1. RuNiCu [Fmm2], at 10 GPa: LDA electronic DOS in a window of about ±0.2 eV centered on the Fermi energy 1.327 states/eV per atom, Fermi velocity averaged over the Fermi surface 2.765 10⁵ m/s
2. ScGaO3 [R32], at 4 GPa: PBEsol+D3(BJ) me* 0.48 m_e
3. MnSe [#194]: optB88-vdW (remark: not the ground state; doubtful) volume per atom 20.0 Å^3/atom; vs experimental value: MnSe (P63mc): volume 24.70 Å³/atom (diffraction)
4. WMo3O12 [#6], under biaxial strain of +1.5% in the (001) plane: rev-vdW-DF2 a 3.927 angstrom, unit-cell edge length b 3.777 angstrom, c-axis length 13.86 angstrom, volumetric mass density 5.363 g/cc, mean distance to the closest neighbouring atom 1.782 angstrom, shortest W–X distance (X in the first shell) 1.712 angstrom
5. Cd4Pb2SeS5 [P3m1], on the lattice of Cd4Hg2SeS5: PBEsol mean distance to the closest neighbouring atom 2.528 angstrom, average distance from the Pb site to its 4 nearest neighbors 2.723 angstrom
6. HfZrGe2O8 [#38], constrained to the HfZrTi2O8 lattice: PBEsol me* 0.23 m_e
7. Na3Ni3MnO8 [#166]: r2SCAN largest on-site spin moment 2.890 μB
8. Ba3CaH8 [Pm-3m]: HSE06@PBE calculated energy band gap 1.36 eV
9. ScIn2AlO6 [#8], under biaxial strain of +2% in the (010) plane: LDA first-shell Sc bond distance (max.) 2.197 angstrom, (010) out-of-plane strain -1.300 %
10. CdAs2 [#98]: PBE calculated smallest direct gap 0.868 eV
11. SrMg2N2 [#164]: PBE a 3.639 angstrom, c-axis length 6.397 angstrom, volumetric mass density 3.717 g/cc, mean distance to the closest neighbouring atom 2.294 angstrom, shortest N–X distance (X in the first shell) 2.177 angstrom, first-shell N bond distance (max.) 2.248 angstrom; vs experimental value: a = 3.622, c = 6.359 Å
12. B2 CoFe [Pm-3m], at 7.5 GPa: PET-OMat-S (machine-learned potential) volume per atom 10.7 Å^3/atom; vs experimental value: CoFe (Pm-3m) at ambient pressure: volume 11.66 Å³/atom (diffraction)
13. BiScSeTe2, two-dimensional crystal, +1.2% uniaxial strain along the shortest lattice vector: HSEsol calculated energy band gap 1.24 eV
14. KNaVF6 [#216], under biaxial strain of -2% in the (001) plane: MACE-MPA-0 (machine-learned potential) volume per atom 16.4 Å^3/atom
15. TiSiO4 [#3]: HSE06 calculated smallest direct gap 5.794 eV
16. In6P5As [#21], under biaxial strain of -1.2% in the (001) plane: PBEsol direction-averaged hole mass mh (harmonic mean) 0.087 m_e, E_strain 2.098 meV per atom, mean in-plane stress (negative in compression) -1.074 GPa